DFT results

At the r²SCAN level, AuLiH$_2$ (R$\bar{3}$m) (-3% [11$\bar{2}$0] uniaxial strain) (remark: without LO-TO splitting) shows a highest optical phonon frequency at Γ of 2050 cm-1.

At the HSE level, PbTe (P63/mmc) (-0.8% uniaxial strain along [11-20]) (remark: without LO-TO splitting) shows a highest optical phonon frequency at Γ of 108 cm-1. In experiments on unstrained PbTe (rocksalt, Fm-3m), the highest zone-centre phonon is 31.46 cm⁻¹ (296 K, inelastic neutron scattering).

At the r²SCAN level, AgLaSeTe (R$\bar{3}$m) (remark: without LO-TO splitting) shows a highest optical phonon frequency at Γ of 174 cm-1.

According to GGA-PBEsol, SnGe2Si5 (Pmm2) (-3.6% biaxial strain in the (100) plane) (remark: without LO-TO splitting) has a highest optical phonon frequency at Γ of 495 cm-1.